Computed values

formula	space group	case	method	remark	volume per atom [A^3/atom]	experimental value
R-Nb$_2$O$_5$	-	biaxially strained by -1.5% in the (100) plane	r²SCAN+rVV10	-	13.7	unstrained Nb2O5 (C2/m): volume = 14.64 Å³/atom (diffraction)
Pb3Sn2ZnS6	C2/m	-	DFT (r2SCAN)	-	24.7	-
Fe$_8$Al$_3$ intermetallic	R-3m	moments aligned ferromagnetically	OFR2	-	11.6	-
α-NiS	P6$_3$/mmc	biaxially strained by -1.5% in the (0001) plane	DFT-PBEsol	-	12.6	unstrained NiS (P63/mmc): volume = 13.60 Å³/atom (diffraction)
Ti6In2O	Fm-3m	-	SevenNet-0 (machine-learned potential)	-	16.2	-
SrYMg$_4$Pd$_2$ intermetallic	Amm2	-	DFT (r2SCAN)	-	23.4	-
Sn$_2$As$_2$Se$_5$	P-3m1	ordered P-3m1 structure with 29% unlike-atom pairs	rev-vdW-DF2	-	24.8	-
Sr$_2$In intermetallic	P-62m	-	DFT-PBEsol	-	38.5	-
In$_4$HgSb$_4$S	R3m	-	DFT (r2SCAN)	-	33.6	-
C$_2$H$_7$N$_3$S$_2$	P-1	-	HSE06+D3	-	9.9	-
ordered In$_{0.6}$Al$_{0.4}$Sb$_{0.4}$As$_{0.6}$	Imm2	-	PET-MAD-S 1.6+D3(BJ) (machine-learned potential)	-	28.1	-
hafnium vanadium tungsten oxide (HfV$_2$WO$_{10}$)	P4	pressurized to 10 GPa	PET-MAD-S 1.6 (machine-learned potential)	-	11.6	-
Si$_3$N	Cmmm	-	r²SCAN+rVV10	-	32.8	-
MgMn2SiO6	R3	-	DFT-PBEsol	not the ground state	9.5	-
Cs2Eu2AsSb	P4mm	-	DFT-PBEsol	-	40.3	-
SbNiCl$_6$	R-3	pressurized to 3 GPa	DFT (LDA)	-	20.0	-
Fe$_4$CoGa$_5$ intermetallic	P4/mmm	biaxially strained by -1% in the (001) plane	SevenNet-l3i5 (machine-learned potential)	-	12.2	-
ordered GaTeCl$_{0.5}$Br$_{0.5}$	Cm	-	HSE06+D3	-	33.9	-
Li$_2$CN$_2$	I4/mmm	-	AM05	-	11.9	volume = 11.78 Å³/atom (diffraction)
PtLaGe$_2$Si	I4mm	-	AM05	-	19.1	-
Mn$_7$Pd$_9$ intermetallic	I4/mmm	-	hybrid DFT (HSE06)	-	15.3	-
Li3Y3Pd2PtSi3	Cm	Cm order	SOGGA11	-	16.9	-
cesium cadmium bismuth bromide (CsCdBiBr$_6$)	P312	-	hybrid DFT (HSE06)	-	42.5	-
ScZrBi intermetallic	I4/mmm	biaxially strained by -4.5% in the (110) plane	DFT (r2SCAN)	-	22.9	-